First-principles data

formula & space group & case & theory & remark & mean atomic volume [Å³ per atom] & experiment \\
\hline
TaNb₂Ni₂Al₇ & Cm, #8 & - & PBEsol & - & 14.9 & - \\
Sn2C11Si & R3m & - & r2SCAN & - & 9.0 & - \\
Pt5Cu2Al7 & Cmmm & - & PET-OMat-S (machine-learned potential) & - & 14.3 & - \\
CuInSnTeSe3 & P1 & +1.2% uniaxial strain along [010] & HSE06 & - & 28.6 & - \\
Co2Pt7 & P-31m & - & PBEsol & - & 14.2 & - \\
Ge₂H₆O₂S & Cmcm, #63 & - & rVV10 & doubtful: two programs disagree under rVV10 & 13.7 & - \\
Ba2LaRuO6 & R-3 & - & SevenNet-l3i5 (machine-learned potential) & - & 16.1 & Ba2LaRuO6 (P-1): volume 15.59 Å³/atom (diffraction) \\
Ba2Pt2Pd2P3 & I-4m2 & - & rev-vdW-DF2 & - & 20.2 & - \\
C₁₃H₉NSe & P2₁2₁2₁, #19 & under 4 GPa pressure & MACE-MPA-0+D3(BJ) (machine-learned potential) & - & 9.2 & C13H9NSe (P212121) at ambient pressure: volume 10.91 Å³/atom (163 K, diffraction) \\
Ti2WPt3 & P3m1 & at 12 GPa & r2SCAN & doubtful & 14.9 & - \\
CsYS2 & R-3m & - & MACE-MPA-0 (machine-learned potential) & - & 29.5 & - \\
CaFeNiSi₂ & I4̄m2, #119 & - & SevenNet-0 (machine-learned potential) & - & 15.4 & - \\